Simulation summary

| Compound | Symmetry | Case | experimental value | Method | Atomic volume [Å^3/atom] |
|---|---|---|---|---|---|
| trigonal CeAg₂N₂ | P3̄m1 | +1.2% (0001) biaxial strain | - | PBEsol | 14.7 |
| tetragonal GaInNa₂Te₄ | I4̄2m | - | - | HSE06 | 36.3 |
| CsCdCoH6 | P312 | at 3 GPa | - | r2SCAN | 12.7 |
| Cu4Co8Sn3Si | R-3m | at 2 GPa | - | PBEsol | 11.9 |
| tetragonal GaPd₅Zr | P4/mmm | uniaxial strain ∥ [001]: +2% | - | HSE06 | 16.2 |
| In4Al3P5As2 | R3m | - | - | HSE06 | 24.0 |
| akimotoite (MgSiO3) | R-3 | - | volume = 8.75 Å³/atom (diffraction) | PET-OMAD-S+D3(BJ) (machine-learned potential) | 8.7 |
| fluorite TiO2 | Fm-3m | - | TiO2 (P42/mnm): volume = 10.39 Å³/atom (diffraction) | PBEsol | 9.1 |
| rhombohedral AlBSb₂ | R3m | - | - | r2SCAN | 23.7 |
| orthorhombic C₅H₃I₂N | Fmm2 | at 2 GPa | C5H3I2N (Fmm2) at ambient pressure: volume = 16.30 Å³/atom (148 K, diffraction) | r2SCAN+D3(BJ) | 14.2 |
| Nb7Co6 | R-3m | at 4 GPa | - | PET-OMAD-S (machine-learned potential) | 13.6 |
| orthorhombic InSb | Cmcm | -1% (100) biaxial strain | unstrained InSb (F-43m): volume = 34.12 Å³/atom (diffraction) | PET-OMat-S (machine-learned potential) | 28.9 |
| monoclinic AlGa₂B₂As₅ | Cm | Cm ordered phase, 50% dissimilar pairs | - | r2SCAN | 18.9 |
| tetragonal ZnNaAsO₄ | I4̄ | - | - | HSE06 | 14.9 |
| monoclinic Cd₆PbSnSe₆Te₂ | Pm | - | - | PBEsol | 24.6 |
| TiCoPtAl | F-43m | - | - | PET-OMat-S (machine-learned potential) | 14.1 |